Simulation summary

Within PBEsol, the (100) surface of LaFeSi [P4/nmm] (6.1 Å film) (remark: doubtful) is found to have a workfunction of 2.84 eV. Measurements on LaFeSi (P4/nmm) find a work function of 3.2 eV (powder).
LuNiZnIn [F-43m] was studied in PBEsol, where its min. optical phonon freq. at Γ (imag. as negative) equals 104.5 cm-1.
Within AM05, LaSe [Immm] is found to have a density of states N(E) averaged over approximately E_F ± 0.4 eV of 0.549 states/eV per atom.
ilmenite-type MnNiO3 [R-3] was studied in PBE (remark: not the ground state), where its maximum spin magnetic moment on a single atom equals 2.902 μB. Experiment gives it an ordered moment of 2.2 μB (for Mn, neutron diffraction).
Within PBE, a slab cut parallel to the (111) plane of NiTi2 (t ≈ 10 Å, outermost Ti atoms replaced with Ta) is found to have a workfunction of 3.49 eV.
Within PBEsol, Pt4InSb [C2/m] is found to have a density of states N(E) averaged over approximately E_F ± 0.2 eV of 0.394 states/eV per atom.
Within HSE06@PBE, a two-dimensional (2D) nanosheet of AgGaBr4 [C2/m] (layer count 1) is found to have an E_vac − E_CBM of 4.41 eV.
The (0001) surface plane of β-tin nitride [P63/m] (thickness t = 6.9 Å) was studied in PBEsol, where its ionization potential (IP) equals 5.28 eV. In experiments on Sn3N4 (Fd-3m), the ionisation energy is 5.9 eV (film).
Within PBE+D3, a two-dimensional (2D) nanosheet of LiBiCl4 [C2/m] (layer count 1) is found to have an ionization potential (IP) of 7.47 eV.
Within PBEsol, the (11-20) surface plane of YAlO3 (yttrium orthoaluminate) [R-3c] (thickness t = 10.6 Å) is found to have an E_vac − E_CBM of 2.45 eV.
Within PBE, SbAsO5 [C2/c] is found to have an E_f of -1.19 eV/atom.
Within revPBE, the (001) surface plane of Fe4Co [C2/c] (thickness t = 8.8 Å) (remark: doubtful: it includes the strain energy of another functional's geometry) is found to have a specific surface energy of 3.57 J/m2.
The (100) surface plane of ZrO2 (zirconia) [P42/nmc] (thickness t = 3.6 Å) was studied in PBEsol, where its ionization potential (IP) equals 6.15 eV.
A two-dimensional (2D) nanosheet of ordered GaTe0.5Se0.5 was studied in PBEsol (remark: doubtful), where its ionization potential (IP) equals 5.61 eV.
The C_{B} defect in Ru7B3 [P63mc] (16.7% C-doped) was studied in PBEsol, where its density of states N(E) averaged over approximately E_F ± 0.4 eV equals 0.851 states/eV per atom.
Within revTPSS, B4N3As [Pmm2] is found to have a density of states N(E) averaged over approximately E_F ± 0.4 eV of 0.027 states/eV per atom.
chalcopyrite silver indium selenide was studied in r2SCAN+rVV10, where its computed max. energy gap near E_F equals 0.342 eV and its computed energy gap between occupied and unoccupied states equals 0.342 eV. In experiments on AgInSe2 (I-42d), the band gap is 1.24 eV (chalcopyrite).
Within vdW-DF-cx, FeCo2NiPd4 [Pm] (remark: doubtful: it includes the strain energy of another functional's geometry) is found to have a mixing energy relative to FeCo2Ni5 and FeCo2Pd5 in the Pm structure of 42.94 meV per atom.
Within PBE+D3(BJ), low quartz (silica) is found to have a computed E_g^dir of 6.068 eV. Measurements on SiO2 (P42/mnm) find an optical gap of 8.75 eV (single crystal, 290 K, optical absorption threshold).
The neutral V_{W} defect (site 1 of 4) in WSTe [P3m1] (36-site supercell) was studied in r²SCAN, where its density of states N(E) averaged over approximately E_F ± 0.4 eV equals 0.217 states/eV per atom.
Within r²SCAN, the neutral V_{C} defect (next to 1 Nb, 2 Ta and 3 Ti) in Ti2NbTa2C5 [C2/m] (30-atom cell, μ_i = μ_i(pure element)) (remark: doubtful: it includes the strain energy of another functional's geometry) is found to have a ΔE_f of 0.71 eV.
Within MS2, the neutral V_{Ge} defect in ordered Si0.875Ge0.125 [P-43m] (Ge-rich case, periodic cell with 32 atoms) (remark: doubtful: it includes the strain energy of another functional's geometry) is found to have a ΔE_f of 4.56 eV.
Within PBE, the (11-20) surface plane of TaCu [P-6m2] (thickness t = 8.4 Å) is found to have a workfunction of 3.80 eV.
A neutral Ga vacancy (4-fold site) in Mg2Ga3AlO8 [Imm2] (28-atom cell, from the pure elements) was studied in PET-OMat-S (machine-learned potential), where its ΔE_f equals 9.20 eV.